Simulation summary

crystal	symmetry	theory	remark	result	measured
AgPtIn2	P4/mmm	HSE	-	average DOS within approximately ±0.2 eV of the Fermi level 0.249 states/eV per atom	-
fluorite-type strontium chloride	Fm-3m	GGA-PBEsol	-	formation energy -2.55 eV/atom	formation enthalpy = -833.85 kJ/mol (298.15 K)
Al3BP3As	Pmm2	GGA-PBEsol	doubtful	average electron effective mass 0.31 m₀	-
AgCd2GaS4	Pmn21	r²SCAN+D4	-	mean atomic volume 23.2 Å3/atom	volume = 23.30 Å³/atom (293 K, diffraction)
TiS2	R-3m	rVV10	-	mean atomic volume 20.2 Å3/atom	TiS2 (C2/m): volume = 39.12 Å³/atom (diffraction)
MnC2N2S2	P-1	rVV10+SOC	-	maximum local spin moment 4.215 μB; highest atom-resolved orbital moment mL in absolute value 0.001 μB	MnC2N2S2 (C2/m): ordered moment = 4.02 μB (for Mn, at 1.5 K, by neutron diffraction, on a powder)
Cd6S3Se2Te	C2/m	HSE	-	average DOS within approximately ±0.4 eV of the Fermi level 0.069 states/eV per atom	-
ZrBaN2	I-42d	DSH	-	calculated Eg 3.36 eV	ZrBaN2 (P4/nmm): band gap = 1.97 eV (polycrystal, optical absorption edge)